First-principles data

## (110) CuRh₈ surface (I4/mmm), slab thickness = 5.6 Å
BEEF-vdW results
remark: doubtful: it includes the strain energy of another functional's geometry
γ_surf: 2.16 J/m2

## N₂ScY (I4₁/amd)
r2SCAN+D3(BJ)-ATM results
m_e*: 0.21 m_e

## (010) BaCu₂Ga₅ surface (Immm), slab thickness = 10.6 Å
r2SCAN+SOC results
DOS within ~0.2 eV of E_F: 0.311 states/eV per atom

## alpha-strontium metasilicate (C2/c), Ag_Sr defect (site 2 of 2), 1/6 substitution
r2SCAN results
ΔE_sub: 8.38 eV

## ReO3-type uranium trioxide
r2SCAN results
calculated energy gap: 1.86 eV
observed: band gap 2.17 eV (experimental value quoted from Idriss)

## (112̄0) Cs₃F₆Ga surface (R3̄), slab thickness = 13.4 Å
optPBE-vdW results
remark: doubtful: it includes the strain energy of another functional's geometry
γ_surf: 0.37 J/m2

## F₆Mg₂Sr (P3̄1m)
PBEsol results
bulk modulus B_0: 71 GPa

## (100) BeHgTe₅Zn₃ surface (Imm2), slab thickness = 8.5 Å
N12 results
remark: doubtful: it includes the strain energy of another functional's geometry
γ_surf: 0.19 J/m2

## (110) CaCuLaNi surface (Amm2), slab thickness = 7.1 Å
optPBE-vdW results
remark: doubtful: it includes the strain energy of another functional's geometry
γ_surf: 0.85 J/m2

## BaNbO₈P₂ (P3̄m1), Sn_P defect, 1/6 substitution
r2SCAN results
mean dopant-site bond length (CN = 4): 2.199 Å
relative variation of the volume per atom: 5.352 %

## NbS₈Sn₃ (P2/m)
r2SCAN+D3(BJ) results
ΔH_f: -0.72 eV atom⁻¹

## SrTl, (110) film, about 8 Å thick, with Ba for the outermost Sr
r2SCAN results
workfunction: 2.79 eV

## HgS₃Zn₂ (R3m), Mg_Zn defect (site 1 of 2), 1/8 substitution
optB88-vdW results
remark: doubtful: it includes the strain energy of another functional's geometry
ΔE_sub: -1.37 eV

## Pd₂Si₂Zn (C2/m)
PBEsol results
bulk modulus B_0: 136 GPa

## Nb4V2C3 (P31m), (10-10) surface, 4.6 Å film
HSE06 results
calculated energy gap: 0.00 eV

## MgZrCu4 (F-43m), neutral Mg-on-Zr antisite, 24-atom cell
WC results
DOS within ~0.4 eV of E_F: 0.481 states/eV per atom

## NbO₅V (P2₁/m)
N12 results
m_e*: 2.31 m_e

## (112̄0) CuSiY surface (P6̄m2), slab thickness = 12.2 Å
HSE06 results
workfunction: 3.98 eV

## Pd7AuAl8 (Cm)
PET-OMat-S (machine-learned potential) results
ΔH_f: -0.70 eV atom⁻¹

## MgNi4Zn (F-43m), Ag substituting for Zn, 1 in 4
LDA results
DOS within ~0.4 eV of E_F: 0.949 states/eV per atom

## NiCuS4, Cl substituting for S (site 2 of 2) in a sheet, 1 in 24
PBEsol results
workfunction: 5.12 eV

## AsIn₂Mg₄N₈P (Pm)
r2SCAN results
bulk modulus B_0: 152 GPa

## (110) LaN₂ surface (Fm3̄m), slab thickness = 4.1 Å
r2SCAN results
DOS within ~0.2 eV of E_F: 0.737 states/eV per atom

## CaP₂Pd₄ (P4₂/mnm), La_Ca defect, 1/4 substitution
HSE06 results
ΔE_sub: -1.15 eV